[GGA-PBEsol] Ag2O4W in Fd-3m: calculated bandgap = 1.5 eV [experiment: band gap = 3.21 eV (powder, diffuse reflectance)]
[HSE06 hybrid DFT] AsNbO5 in P4/n: calculated bandgap = 5.2 eV
[HSE06 hybrid DFT] HgS4Zn3 in P-43m: calculated bandgap = 2.4 eV
[revTPSS] AgIrMn2 in P4/mmm: calculated bandgap = 0.0 eV